formula; symmetry; system; theory; remark; result; experiment
NiPt; P3m1; opposite spins on successive (112̄0) layers; GGA-PBE; -; "maximum site-projected spin moment 0.605 μB; total energy relative to the FM-initialised calculation 58.67 meV per Ni atom"; Ni0.5Pt0.5 (alloy, Fm-3m): ordered moment = 0.28 μB (for Ni, magnetic diffuse neutron scattering)
MnPSe₃; C2/m; -; LDA+U; -; maximum site-projected spin moment 4.364 μB; MnPSe3 (R-3): ordered moment = 3.6 μB (for Mn, 1.5 K, neutron powder diffraction)
CoGeNa₂O₄; Pmn2₁; magnetic ordering: ferromagnetic; mBJ; -; maximum site-projected spin moment 2.773 μB; CoGeNa2O4 (phase not stated): ordered moment = 3 μB (for Co, 1.2 K)
Eu₂O₆TiZr; P4/mmm; -; LAK; -; maximum site-projected spin moment 6.431 μB; -
CHfNV; P4/mmm; -; LDA (VWN); doubtful; maximum site-projected spin moment 0.000 μB; -
EuSe₄SiZn; Ama2; +1% equibiaxial strain in (010), other strain components zero; DFT-LDA; -; "maximum site-projected spin moment 6.635 μB; strain energy 1.115 meV/atom; average in-plane stress (σ_xx + σ_yy)/2 (tensile > 0) 0.838 GPa"; -
HgMnO₄Pb₂; P4/mmm; -; vdW-DF-C09; -; maximum site-projected spin moment 2.498 μB; -
Sc2Co3Pd3; P63/mmc; -; GGA-PBE; -; maximum site-projected spin moment 1.500 μB; -
Al₂BNiV₃; Fd3̄m; -; GGA-PBE; -; maximum site-projected spin moment 0.000 μB; -
O₉Sn₂Sr₃V; C2/c; -; PBE+U; -; maximum site-projected spin moment 1.000 μB; -
Mn₂PbSeTe₂; Imm2; -; GGA-PBEsol; -; maximum site-projected spin moment 4.253 μB; -
TiNbO4; P21/c; -; GGA-PBE; -; maximum site-projected spin moment 0.427 μB; -
V2BiO6; P42/mnm; -; PBE+U; -; maximum site-projected spin moment 0.930 μB; -
Ba₂O₆SbV; I4/mmm; -; r2SCAN meta-GGA; -; maximum site-projected spin moment 1.830 μB; -
Al₂O₆TiY; Imm2; -; PBE+U; -; maximum site-projected spin moment 0.931 μB; -
KNdTe2; R-3m; -; r2SCAN meta-GGA; -; maximum site-projected spin moment 2.748 μB; -
corundum O₃V₂; R3̄c; -2.4% [0001] uniaxial strain; GGA-PBEsol; -; "maximum site-projected spin moment 0.794 μB; strain energy 4.589 meV/atom; uniaxial normal stress (compression negative) -6.097 GPa"; unstrained O3V2 (R-3c): ordered moment = 1.2 μB (for V)
CaFe₂O₆Ti; R3; -; GGA-PBEsol; -; maximum site-projected spin moment 3.592 μB; -
Al₉BaFe₂; P6/mmm; -; GGA-PBE; -; maximum site-projected spin moment 0.000 μB; -
RuPBr; P-6m2; at 1.5 GPa; HSE03; -; maximum site-projected spin moment 3.015 μB; -
CdCu₃O₈SiSn; R3m; -3% isotropic strain within the (0001) plane; GGA-PBEsol; -; "maximum site-projected spin moment 0.595 μB; strain energy 11.63 meV/atom; average in-plane stress (σ_xx + σ_yy)/2 (tensile > 0) -5.673 GPa"; -
K2Nb4Cr2O13; C2/m; -; PBE+U; -; maximum site-projected spin moment 3.700 μB; -
KMnO₃Rb₂; C2/m; -; PBE+U; -; maximum site-projected spin moment 3.750 μB; -
HfNbO₈Ti₂; C2/m; -; WC; -; maximum site-projected spin moment 0.231 μB; -
IrMn; P4/mmm; -3% uniaxial strain along [110]; GGA-PBE; doubtful; maximum site-projected spin moment 1.139 μB; -
Cs₃F₁₂KMn₂; P4̄m2; -; PBE+U; -; maximum site-projected spin moment 2.970 μB; -
MnTe; P6₃/mmc; +3.6% equibiaxial strain in (0001), other strain components zero; GGA-PBEsol; -; "maximum site-projected spin moment 4.024 μB; average in-plane stress (σ_xx + σ_yy)/2 (tensile > 0) 3.631 GPa"; unstrained MnTe (hexagonal NiAs type, P63/mmc): ordered moment = 4.8 μB (for Mn, neutron diffraction)
Fe₂La₄O₁₉Os₄; I222; -; PBE+U; -; maximum site-projected spin moment 4.210 μB; -
CuF₈MnRb₄; I4/mcm; -; r2SCAN meta-GGA; -; maximum site-projected spin moment 4.620 μB; -
LiInV2O7; C2; -; PBE+U; -; maximum site-projected spin moment 0.000 μB; -
AlCo₇Mo₃Nb₂; R3m; -; GGA-PBEsol; doubtful; maximum site-projected spin moment 0.308 μB; -
Gd₃Ge₂Zn; Pnma; -; PBE+U; -; maximum site-projected spin moment 7.030 μB; -